Q: What does PBEsol give for tetragonal ordered Sc<sub>0.6</sub>In<sub>0.4</sub>N (No. 139) (remark: doubtful: the gap is so narrow that the bands may be inverted)?
A: The conduction-band effective mass is 0.24 mₑ.

Q: What does PBEsol give for tetragonal Sn<sub>2</sub>GeC (No. 115)?
A: The atomic volume is 21.6 Å³ per atom.

Q: What does Stillinger-Weber (force field) give for trigonal Zn<sub>3</sub>Cd<sub>3</sub>SSe<sub>5</sub> (No. 156)?
A: The VRH shear modulus G is 32.77 GPa, the Young's modulus (Voigt–Reuss–Hill average) is 84.09 GPa, the elastic tensor component C<sub>11</sub> is 114.2 GPa, the elastic tensor component C<sub>12</sub> is 45.30 GPa, the elastic tensor component C<sub>13</sub> is 38.11 GPa and the elastic tensor component C<sub>33</sub> is 110.5 GPa.

Q: What does PBE give for tetragonal NbScO<sub>4</sub> (No. 115) (pressurized to 15 GPa)?
A: The lattice parameter a is 3.448 Å, the length of lattice vector c is 5.047 Å, the density is 5.587 g cm⁻³, the average nearest-neighbour interatomic distance is 1.997 Å, the shortest bond length from Sc to its first coordination sphere is 2.028 Å and the distance from scandium to the furthest atom in its first coordination sphere is 2.028 Å.

Q: What does PBE give for rhombohedral ordered InAl<sub>0.5</sub>Ga<sub>0.5</sub>O<sub>3</sub> (No. 148) (pressurized to 15 GPa)?
A: The lattice parameter a is 5.211 Å, the length of lattice vector c is 12.77 Å, the density is 7.008 g cm⁻³, the average nearest-neighbour interatomic distance is 1.925 Å and the mean distance between the indium site and the 3 closest atoms is 2.062 Å.

Task: estimate the GFN1-xTB (tight binding) result for tetragonal ordered GaP<sub>0.2</sub>As<sub>0.8</sub> (No. 82).
Answer: elastic tensor component C<sub>44</sub> 38.20 GPa, VRH Poisson's ratio 0.280, empirically predicted hardness H<sub>V</sub> 4.577 GPa, v<sub>L</sub> (polycrystal) 4.562 km/s, S-wave velocity of the polycrystalline material 2.523 km/s and Debye temperature from elastic constants 291.4 K

Q: What does rev-vdW-DF2 give for trigonal Ga<sub>2</sub>Ge<sub>2</sub>Te<sub>5</sub> (No. 164)?
A: The DOS within ~0.2 eV of E<sub>F</sub> is 0.384 states/eV per atom.

Q: What does PBE give for orthorhombic Mo<sub>5</sub>Ta (No. 65)?
A: The atomic volume is 16.2 Å³ per atom.

Task: estimate the Stillinger-Weber (force field) result for a two-dimensional crystal of MoSeTe (biaxial strain ε<sub>∥</sub> = +1.2%).
Answer: total energy per atom referenced to zero strain 3.553 meV atom⁻¹ and avg. in-plane σ<sub>2D</sub> (tension > 0) 1.351 N/m

Experimentally, SiC (phase not stated) has an electronic permittivity of 6.7 (approximate).
Task: estimate the PBEsol result for 8H-SiC.
Answer: lowest zone-centre optic mode frequency (negative when imaginary) 109.3 1/cm and ε<sub>∞</sub> (isotropic average) 7.165

Task: estimate the r2SCAN result for monoclinic ordered Hf<sub>0.25</sub>Ti<sub>0.75</sub>Si<sub>0.5</sub>Ge<sub>0.5</sub> (No. 6) ((001)-plane biaxial strain: -2.25%, cell clamped out of plane).
Answer: average nearest-neighbour interatomic distance 2.500 Å, shortest bond length from Ge to its first coordination sphere 2.524 Å and distance from germanium to the furthest atom in its first coordination sphere 2.954 Å

Q: What does PET-OMat-S (machine-learned potential) give for rhombohedral Bi (No. 166)?
A: The ω<sub>max</sub>(Γ) of the simulation cell is 93.15 1/cm.

Q: What does HSEsol give for tetragonal Sc<sub>2</sub>S<sub>2</sub>Se (No. 119)?
A: The theoretical minimum direct energy gap is 1.302 eV.

Q: What does LAK give for orthorhombic AlGa<sub>6</sub>Sb<sub>7</sub> (No. 44) (pressurized to 1.5 GPa)?
A: The atomic volume is 29.8 Å³ per atom.

Q: What does PBEsol give for tetragonal Cu<sub>2</sub>CN<sub>2</sub> (No. 139)?
A: The B<sub>0</sub> is 118 GPa.

Q: What does SevenNet-0 (machine-learned potential) give for tetragonal TaHfSr<sub>2</sub>O<sub>6</sub> (No. 123) (remark: without LO-TO splitting)?
A: The highest Γ-point phonon frequency is 648 1/cm.

Experiment gives Ag (Fm-3m) a volume of 16.87 Å³/atom (diffraction).
Task: estimate the SevenNet-0 (machine-learned potential) result for face-centered cubic Ag.
Answer: atomic volume 18.1 Å³ per atom

Experimentally, unstrained CuCl (F-43m) has a band gap of 3.39 eV (low temperature, exciton energy plus binding energy, exciton spectroscopy).
Q: What does mBJ give for wurtzite CuCl (P63mc) (-2% uniaxial strain along [1-100])?
A: The theoretical energy gap is 1.71 eV.

In experiments on AgGaO2 (Pna21), the volume is 13.59 Å³/atom (293 K, diffraction).
Q: What does r2SCAN give for 2H-AgGaO<sub>2</sub>?
A: The atomic volume is 12.0 Å³ per atom.

Q: What does PBEsol give for trigonal TaSi<sub>3</sub>C<sub>4</sub> (No. 156)?
A: The E<sub>form</sub> is -0.04 eV/atom.

Task: estimate the vdW-DF-cx result for GeSi3O8 (Fmm2) (at 12 GPa) (remark: doubtful).
Answer: m<sub>h</sub>* (harmonic average over directions) 1.918 mₑ

Task: estimate the PBEsol result for hexagonal Ag<sub>3</sub>Cd<sub>3</sub>AsP<sub>2</sub> (No. 174).
Answer: density 7.913 g cm⁻³, average nearest-neighbour interatomic distance 2.672 Å, lattice parameter a 6.969 Å, length of lattice vector c 3.980 Å and mean distance between the cadmium site and the 15 closest atoms 3.205 Å

Task: estimate the PBE result for orthorhombic Ni<sub>6</sub>Co<sub>3</sub>FeMn<sub>2</sub> (No. 25) ((001)-plane biaxial strain: +1.6%, cell clamped out of plane).
Answer: total magnetic moment per atom 1.46 μB/atom

Task: estimate the PBEsol result for CoPd3Cu2Sn6 (P-3m1).
Answer: atomic volume 18.7 Å³ per atom

Q: What does RPBE give for tetragonal Mn<sub>2</sub>OSe (No. 115)?
A: The total magnetic moment per atom is 0.00 μB/atom.

As measured, unstrained VLuO4 (I41/amd) has a volume of 12.80 Å³/atom (298 K, diffraction).
Q: What does PET-OMat-S (machine-learned potential) give for zircon-type VLuO<sub>4</sub> (No. 141) ([001] axis strained uniaxially by +4.5%)?
A: The atomic volume is 13.3 Å³ per atom.

Task: estimate the r2SCAN result for H3Cu2O3Cl (R-3m) (+0.8% biaxial strain in the (10-10) plane) (remark: doubtful: the cell's symmetry or starting geometry may have kept it from a lower structure).
Answer: DOS within ~0.4 eV of E<sub>F</sub> 0.412 states/eV per atom, total energy per atom referenced to zero strain 0.257 meV atom⁻¹ and mean in-plane stress (negative in compression) 0.707 GPa

Task: estimate the PET-MAD-S 1.6 (machine-learned potential) result for Sr2Ta2Ir4Ga (C2/m).
Answer: E<sub>form</sub> -0.53 eV/atom

Q: What does r2SCAN give for hexagonal CSi<sub>5</sub> (No. 187)?
A: The atomic volume is 16.7 Å³ per atom.

Task: estimate the PET-OMat-S (machine-learned potential) result for AlSc4N5 (I4/m).
Answer: atomic volume 11.0 Å³ per atom

In experiments on unstrained CuAgO2 (R-3m), the volume is 12.39 Å³/atom (diffraction).
Q: What does PET-OMAD-S (machine-learned potential) give for monoclinic CuAgO<sub>2</sub> (No. 12) ((001) in-plane biaxial strain of -1%)?
A: The atomic volume is 11.8 Å³ per atom.

Q: What does LDA give for triclinic Ga<sub>2</sub>In<sub>2</sub>N<sub>3</sub>Sb (No. 1)?
A: The E<sub>form</sub> is -0.10 eV/atom.